First-principles data

Calculations on Ni2MgO5 in Cmcm, orthorhombic (alternating spin-up and spin-down (110) planes) with HSE06 yield a largest atomic spin magnetic moment of 1.475 Bohr magnetons.

Calculations on FeGeOS in P4/nmm, tetragonal with rev-vdW-DF2 yield a DOS near EF (about ±0.2 eV) of 0.701 states/eV per atom, a spin polarization ratio near the Fermi energy of -50.03 % and a largest atomic spin magnetic moment of 2.803 Bohr magnetons.

Calculations on Bi2Ga2Au5Pd in P3m1, trigonal with PET-OMat-S (machine-learned potential) (remark: doubtful: it relaxed to a cell whose proportions differ from the given one's by over 8%) yield a volume of 22.7 A^3/atom.

With HISS, we obtain for Mg3Y2Lu2Co2 in Pm a DOS near EF (about ±0.4 eV) of 0.554 states/eV per atom.

With HSE06, we obtain for NbSTe in Imma, orthorhombic a calculated band gap of 0.00 eV.

Calculations on Al6NP4As in P3m1, trigonal (under 4 GPa) with HSE06 yield a dilatation ΔV/V of -3.826 %.

With HSE06, we obtain for NbMoAs3 in C2/m, monoclinic ((100) plane strained biaxially by -2.4%, remaining dimensions unchanged) a calculated band gap of 0.00 eV.

With r²SCAN, we obtain for SiO2 in P6322 (-0.8% uniaxial strain along [0001]) a volume of 15.7 A^3/atom. As measured, unstrained SiO2 (P3221) has a volume of 13.03 Å³/atom (diffraction).

With PBEsol+SOC, we obtain for InCrF6 in R-3, rhombohedral a calculated band gap of 1.62 eV.

With r2SCAN+D3(BJ), we obtain for In2S2Se in R-3m, rhombohedral a CBM effective mass of 0.25 m₀.

Calculations on Ta4C3P in R-3m, rhombohedral with PBEsol yield an enthalpy of formation of -0.67 eV per atom.

Calculations on Pt3Rb2S4 in Fmmm, orthorhombic (biaxial ε∥ = -2%, (001) plane) with MACE-MPA-0 (machine-learned potential) (remark: doubtful: it relaxed to a cell whose proportions differ from the given one's by over 8%) yield a volume of 26.0 A^3/atom. As measured, unstrained Pt3Rb2S4 (Fmmm) has a volume of 25.59 Å³/atom (diffraction).

With r²SCAN, we obtain for AlInScN3 in P3m1, trigonal a unit-cell parameter a of 3.394 angstrom, a unit cell dimension c of 16.20 angstrom, a volumetric mass density of 4.701 g/cc, an average nearest-neighbour interatomic distance of 2.012 angstrom, a d_min(In–first shell) of 2.110 angstrom and a maximum first-shell In–neighbour separation r_max of 2.215 angstrom.

With HSE06, we obtain for chalcopyrite CuGaTe2 in I-42d a volume of 27.6 A^3/atom.

Calculations on RbIrS2 in P-3m1 with LDA yield an enthalpy of formation of -0.85 eV per atom.

With optB88-vdW, we obtain for Cu4I3Cl in P-43m (-1% biaxial strain in the (001) plane) a hole effective mass (harmonic mean over directions) of 0.511 m₀.

With PET-OMat-S (machine-learned potential), we obtain for CaCo3CuB in P6/mmm (+1.5% biaxial strain in the (0001) plane, other dimensions held) a strain energy Es of 4.061 meV atom⁻¹ and an average in-plane stress (tensile positive) of 3.289 GPa.

Calculations on Cu2BeGeTe4 in I-4, tetragonal with ωB97X yield a calculated band gap of 4.80 eV.

Calculations on calcium fluoride in P6_3/mmc, hexagonal (under 8 GPa) with AM05 yield a calculated band gap of 6.34 eV. When CaF2 (Fm-3m) at ambient pressure is measured, the band gap is 12.6 eV.

Calculations on AlCuRu2 in P4/mmm, tetragonal with vdW-DF-C09 yield a DOS near EF (about ±0.2 eV) of 0.842 states/eV per atom, an average electron speed at the Fermi level of 3.843 10⁵ m/s, a Voigt–Reuss–Hill shear modulus of 113.3 GPa, an aggregate Young's modulus Y (VRH) of 292.6 GPa, an elastic modulus C11 of 437.8 GPa and an elastic modulus C12 of 73.00 GPa.

Calculations on Al4CaBaSe4Te4 in C222, orthorhombic (+0.75% uniaxial strain parallel to [010]) with PET-OMAD-S (machine-learned potential) yield a strain energy Es of 0.192 meV atom⁻¹ and a uniaxial tensile stress (negative in compression) of 0.278 GPa.

With DD-RSH-CAM, we obtain for MoWO4 in Amm2, orthorhombic a calculated minimum vertical band gap of 2.346 eV.

Calculations on InMnTi2 in P4/mmm, tetragonal (under 4 GPa) with LDA yield a DOS near EF (about ±0.2 eV) of 0.450 states/eV per atom and an average electron speed at the Fermi level of 2.582 10⁵ m/s.

Calculations on SnSb6Te10 in R-3m, rhombohedral with r2SCAN+D3(BJ) yield a volume of 32.6 A^3/atom.